First-principles data

Y3Ni2Ag (P4/mmm) was studied in PBEsol, where its volume equals 20.0 Å³/atom. Hf₄N₄At₃Br (Fmm2, no. 42) was studied in PET-MAD-S 1.6+D3(BJ) (machine-learned potential), where its volume equals 24.0 Å³/atom. Within HSE06, LaY₃Sb₂Se₂ (Pm, no. 6) (under biaxial strain of -1% in the (100) plane) is found to have a volume of 27.5 Å³/atom. 2H-AgAlO₂ (+1.5% [11̄00] uniaxial strain) was studied in PET-OMAD-S+D3(BJ) (machine-learned potential), where its volume equals 10.8 Å³/atom. Measurements on unstrained AgAlO2 (P63/mmc) find a volume of 11.09 Å³/atom (diffraction). Within PBEsol, cubic perovskite BaSnO₃ is found to have a volume of 14.1 Å³/atom. Experiment gives BaSnO3 (Pm-3m) a volume of 13.87 Å³/atom (diffraction). InAl₄N₅ (Imm2, no. 44) (under biaxial strain of -2% in the (001) plane) was studied in PBEsol, where its volume equals 11.1 Å³/atom. Within PET-MAD-S 1.6 (machine-learned potential), BaZnO₂ (P3₁21, no. 152) is found to have a volume of 16.8 Å³/atom. As measured, it has a volume of 16.84 Å³/atom (diffraction). Mg₆SiAl (P4/mmm, no. 123) was studied in r2SCAN+SOC, where its volume equals 19.9 Å³/atom. KAlS2 (P-4m2) was studied in r2SCAN, where its volume equals 26.0 Å³/atom. Within AM05, RbHSe (P1̄, no. 2) is found to have a volume of 30.1 Å³/atom. Within HSE06, LaLi₅F₈ (I4̄m2, no. 119) is found to have a volume of 11.1 Å³/atom. Within r2SCAN+D3(BJ), Zn₄SSeTe₂ (P3m1, no. 156) is found to have a volume of 24.4 Å³/atom.